Computed values

Calculations on ZnCa$_{2}$N$_{2}$ in I4/mmm, #139 with hybrid DFT (HSE06) yield a computed least direct gap of 1.95 eV, a density of 3.59 g/cm³ and an energy above competing phases of -97 meV/atom. When it is measured, the smallest direct gap is 1.9 eV (crystalline ZnCa2N2, powder).
Calculations on CdMg$_{2}$S$_{3}$ in Cmc2$_{1}$, #36 with hybrid DFT (HSE06) yield a computed least direct gap of 3.74 eV.
Calculations on CuNaTe in P4/nmm, #129 with HSE06+D3 yield a computed least direct gap of 1.97 eV, a density of 5.68 g/cm³ and an energy above competing phases of -47 meV/atom.
With hybrid DFT (HSE06), we obtain for Bi(TeO3)I in P21/c a computed least direct gap of 3.37 eV.
With hybrid DFT (HSE06), we obtain for NbZrO$_{4}$F in Cc, #9 a computed least direct gap of 4.82 eV and a computed band gap with spin-orbit coupling of 4.75 eV.
Calculations on Fe2O3 in Ia-3 with r2SCAN+U yield a computed least direct gap of 2.12 eV. As measured, Fe2O3 (corundum, R-3c) has a smallest direct gap of 2.58 eV (photoelectrochemical spectral response).
Calculations on Sb$_{2}$Te$_{2}$S in R-3m, #166 with HSE06+D3 yield a computed least direct gap of 0.14 eV, a computed band gap with spin-orbit coupling of 0.26 eV, a density of 6.40 g/cm³ and an energy above competing phases of 3 meV/atom.
With hybrid DFT (HSE06), we obtain for anticotunnite Na$_{2}$S a computed least direct gap of 3.21 eV.
With r2SCANh, we obtain for NaCaBe$_{2}$B$_{2}$O$_{6}$F in Cc, #9 a computed least direct gap of 7.07 eV, a density of 2.78 g/cm³ and an energy above competing phases of 14 meV/atom.
With hybrid DFT (HSE06), we obtain for HgInGa3As4S in R3m a computed least direct gap of 0.55 eV.
Calculations on NiNd2BaO5 in Immm with r2SCAN+U (remark: 4f levels left out) yield a computed least direct gap of 2.74 eV.
With hybrid DFT (HSE06), we obtain for AlZn$_{2}$CuS$_{4}$ in I-4, #82 a computed least direct gap of 2.98 eV, a density of 3.76 g/cm³ and an energy above competing phases of 4 meV/atom.